Computed values

tetragonal BaTiO3 (space group P4mm), at 4 GPa
functional: PBEsol+U
remark: doubtful
lowest optical phonon frequency at Γ (imaginary shown as negative): 174.2 1/cm

Pb₂ZrTiO₆ (space group P4mm, #99), uniaxial [100] strain of -0.75%
functional: PET-OMAD-S+D3(BJ) (machine-learned potential)
average volume per atom: 13.0 Å3/atom

MoIr (space group R3̄m, #166), ε_biax = +4.5% in the (0001) plane, all other strains zero
functional: SevenNet-0 (machine-learned potential)
strain energy: 114.9 meV atom⁻¹
direction-averaged in-plane stress σ_ip (positive for tension): 24.15 GPa

breithauptite (NiSb) (space group P63/mmc), -1% uniaxial strain along [0001]
functional: r2SCAN meta-GGA
average volume per atom: 17.0 Å3/atom
measured: unstrained NiSb (P63/mmc): volume = 17.22 Å³/atom (diffraction)

TaSnSe₄, 2D form
functional: DFT-LDA
DOS within ~0.2 eV of E_F: 0.502 states/eV per atom

Ga₃PAs₂ (space group Imm2, #44), uniaxial [001] strain of -0.75%
functional: HSE06@PBE
calculated min. direct gap: 1.351 eV

AsNbO₄ (space group Cmmm, #65)
functional: GW (G0W0 from PBE)
calculated min. direct gap: 0.962 eV

NaAsSeTe (space group R3m, #160)
functional: WC
remark: doubtful
reciprocal of the direction-averaged inverse hole effective mass: 0.493 mₑ

TaNbCN (space group Pm, #6), +2% (001) biaxial strain
functional: DFT (PBEsol)
calculated energy band gap: 0.00 eV

ordered Ge₀.₅Sn₂.₅N₄ (space group F4̄3m, #216)
functional: DFT (PBEsol)
Voigt–Reuss–Hill shear modulus: 107.4 GPa
Young's modulus (Voigt–Reuss–Hill average): 269.3 GPa
c11: 284.2 GPa
c12: 131.2 GPa
c44: 134.8 GPa

Mg₄SSe₂Te (space group P3m1, #156)
functional: DFT (PBE)
remark: doubtful: it includes the strain energy of another functional's geometry
E_f: -1.18 eV atom⁻¹

BaMnPbBi (space group Imm2), +3.6% uniaxial strain along [001]
functional: DFT (PBE)
average volume per atom: 33.4 Å3/atom

ordered Ge₀.₂₅Si₀.₇₅ (space group Cm, #8), uniaxial [001] strain of +2%
functional: DFT (PBE)
cell length a: 10.85 angstrom
unit cell dimension b: 3.898 angstrom
c-axis length: 13.17 angstrom
ρ_calc: 2.806 g cm⁻³
average nearest-neighbor distance ⟨d_NN⟩: 2.384 angstrom
minimum first-shell distance around Ge: 2.390 angstrom

CsPbBr₃ (space group Pnma, #62)
functional: PET-OMAD-S+D3(BJ) (machine-learned potential)
average volume per atom: 34.3 Å3/atom
measured: volume = 39.66 Å³/atom (293 K, diffraction)

PtSeTe (space group P3m1, #156), P3m1 site ordering, fraction of unlike pairs = 75%
functional: r2SCAN+D3(BJ)
average volume per atom: 22.4 Å3/atom

NbSiC₂ (space group R3m, #160)
functional: PET-OMat-S (machine-learned potential)
Voigt–Reuss–Hill shear modulus: 79.10 GPa
Young's modulus (Voigt–Reuss–Hill average): 207.6 GPa
c11: 323.7 GPa
c12: 107.4 GPa
c13: 105.2 GPa
c33: 381.1 GPa

In₂AlAs₃ (space group Pm, #6), uniaxial [100] strain of -2.4%
functional: DFT (PBE)
calculated energy band gap: 0.28 eV

TlNaTiF₆ (space group F4̄3m, #216), fixed KNaTiF₆ cell
functional: DFT (PBE)
lowest optical phonon frequency at Γ (imaginary shown as negative): 57.48 1/cm
ε_∞ (isotropic average): 2.495

GeBiSbTe₄ (space group R3m, #160)
functional: DFT (PBEsol)
average volume per atom: 29.8 Å3/atom

LaSe (space group Fm3̄m, #225), fixed LaTe cell
functional: DFT (PBE)
average nearest-neighbor distance ⟨d_NN⟩: 3.242 angstrom
Se-site bond length averaged over the 6 nearest neighbours: 3.242 angstrom

Ba₆SiGeO₁₀ (space group I4̄2m, #121)
functional: PBE+D3(BJ)
calculated energy band gap: 3.35 eV

RuCo₂NiSi₈ (space group Pmmm, #47)
functional: DFT (PBEsol)
DOS within ~0.4 eV of E_F: 0.338 states/eV per atom
Voigt–Reuss–Hill shear modulus: 64.61 GPa
Young's modulus (Voigt–Reuss–Hill average): 173.8 GPa

CoCu (space group Pm3̄m, #221)
functional: EAM (force field)
c11: 116.6 GPa
c12: 131.8 GPa
c44: 102.7 GPa

Li4HfCO6 (space group C2), at 16 GPa
functional: PBE0@PBE
calculated energy band gap: 7.17 eV

rutile SnO₂ (space group P4₂/mnm, #136)
functional: DFT (PBE)
average volume per atom: 12.5 Å3/atom
measured: volume = 11.92 Å³/atom (diffraction)

GaB₃N₃As (space group Cm, #8), under an applied pressure of 3 GPa
functional: HSE06@PBE
calculated energy band gap: 1.19 eV

InGa₂As₂Sb (space group P3m1, #156)
functional: PBE+D3(BJ)
average volume per atom: 27.4 Å3/atom

ordered Hf₀.₅Ti₀.₅O₂ (space group P4̄m2, #115)
functional: PW91
remark: doubtful: it includes the strain energy of another functional's geometry
E_f: -3.28 eV atom⁻¹
measured: HfTiO4 (orthorhombic alpha-PbO2 type, disordered, Pbcn): formation enthalpy = -2034 kJ/mol (powder, 298 K, oxide-melt solution calorimetry with tabulated oxide enthalpies)

Ba2SrTi3O9 (space group Cmmm), at 8 GPa
functional: r2SCAN meta-GGA
cell length a: 5.544 angstrom
unit cell dimension b: 16.61 angstrom
c-axis length: 3.916 angstrom
ρ_calc: 5.984 g cm⁻³
average nearest-neighbor distance ⟨d_NN⟩: 2.114 angstrom
minimum first-shell distance around Ti: 1.946 angstrom

Ta2V3MoC6 (space group P3m1)
functional: r2SCAN meta-GGA
E_f: -0.50 eV atom⁻¹

Ge3Sn2C3 (space group P3m1), +2.4% uniaxial strain along [0001]
functional: rev-vdW-DF2
DOS within ~0.2 eV of E_F: 0.321 states/eV per atom
strain energy: 2.472 meV atom⁻¹
applied uniaxial stress (σ > 0 for tension): 1.908 GPa

SrCoNO₂ (space group P4/mmm, #123), uniaxial [110] strain of +2.4%
functional: WC
net magnetic moment μ: 0.10 μB per atom